Simulation summary

fluorite calcium fluoride | r²SCAN+D3 (remark: without LO-TO splitting) | highest zone-center phonon frequency 333 cm-1; vs experimental value: highest zone-centre phonon = 320 cm⁻¹ (fluorite, Raman spectroscopy)
TlCr5Se8 (space group C2/m, no. 12) | revPBE | volume 22.5 Å³/atom; vs experimental value: volume = 20.76 Å³/atom (diffraction)
K2SO4 (space group Pnma) | r²SCAN0 | lattice constant a 7.420 Å | lattice constant b 5.723 Å | lattice constant c 10.002 Å; vs experimental value: a = 7.422, b = 5.723, c = 9.998 Å (15 K, diffraction, on the paper's own axes)
spinel CdCr2O4 (space group Fd-3m) | r²SCAN+U, with HSE06's ε∞ | static dielectric constant 9.9
C15 LuIr2 | PET-OMat (a learned potential that was trained on PBE), at its own relaxed structure and not DFT's | formation energy -0.83 eV/atom
sodium bromate (space group P2_13, no. 198) | optB88-vdW | isotropic shear modulus 19.6 GPa | isotropic Young's modulus 49.2 GPa | isotropic Poisson's ratio 0.256 | elastic constant C11 64.7 GPa | elastic constant C12 18.0 GPa | elastic constant C13 18.0 GPa; vs experimental value: shear modulus = 16.69 GPa (cubic, single crystal, 300 K, Hill average of single-crystal constants, adiabatic, ultrasonic pulse), Poisson's ratio = 0.263 (cubic, single crystal, 300 K, Hill average of single-crystal constants, adiabatic, ultrasonic pulse), C11 = 54.5 GPa (cubic, single crystal, 298 K), C12 = 19.1 GPa (cubic, single crystal, 298 K)
In4(P2S6)3 (space group P2_1/c, no. 14) | RPBE (remark: it relaxed far from the starting structure) | formation energy -0.33 eV/atom
orthopyroxene manganese metagermanate | optB86b-vdW | lattice constant a 5.474 Å | lattice constant b 19.380 Å | lattice constant c 9.241 Å; vs experimental value: a = 5.477, b = 19.267, c = 9.248 Å (diffraction, on the paper's own axes)